Calculated properties

CaMgV2O7 (space group C2) by r²SCAN → Voigt–Reuss–Hill shear modulus 28.53 GPa, Hill Young's modulus E$_H$ 77.17 GPa, Poisson's ratio ν$_H$ in the Hill approximation 0.352, speed of sound (longitudinal, polycrystalline) 6.267 km s⁻¹, aggregate shear-wave velocity V$_S$ 2.993 km s⁻¹
In3PAsSb (space group Pm), -2% biaxial strain in the (001) plane by PET-OMAD-S (machine-learned potential) → volume per atom 28.4 Å³ per atom
BaV3O8 (space group C2/m) by LDA → spin polarization P close to the Fermi level 76.76 %, largest atomic spin magnetic moment 0.798 μ_B
monoclinic Rb$_2$BaZn$_2$S$_4$ (space group C2/m) by r²SCAN → volume per atom 29.1 Å³ per atom
CuPt4Ni3 (space group I4/mmm) by GGA-PBEsol (remark: without LO-TO splitting) → ω$_{max}$(Γ) 250 1/cm
Na3TaF8 (space group C2/c) by r²SCAN → a 11.47 Å, b-axis lattice constant 5.313 Å, unit-cell parameter c 11.05 Å, D$_{calc}$ 4.607 g/cc, average distance from each atom to its closest neighbor 2.069 Å, β (conventional cell) 120.7 degrees [expt.: a = 11.52, b = 5.38, c = 11.21 Å (X-ray diffraction, on the paper's own axes)]
MoCrPt6 (space group P4/mmm) by GGA-PBEsol → enthalpy of formation -0.23 eV per atom
orthorhombic Zn$_5$CdGeO$_8$ (space group Immm) by rSCAN → volume per atom 10.8 Å³ per atom
orthorhombic Ni$_3$AgCu$_2$Al$_2$ (space group Pmmm) by EAM (force field) → lowest optical phonon frequency at Γ (imaginary shown as negative) 84.74 1/cm
trigonal HfNbPtS$_6$ (space group P3m1), +1% uniaxial strain along [11-20] by r2SCAN+D3(BJ) → computed VBM–CBM gap 0.00 eV
tetragonal V$_3$WC$_4$ (space group P4/mmm) by r²SCAN → D$_{calc}$ 8.542 g/cc, average distance from each atom to its closest neighbor 2.052 Å, a 2.987 Å, unit-cell parameter c 8.379 Å, average W-site bond length (6 nearest neighbors) 2.123 Å
cubic Nb$_2$MoIr (space group Fm$\bar{3}$m) by PET-OMat-S (machine-learned potential) → bulk modulus B 229 GPa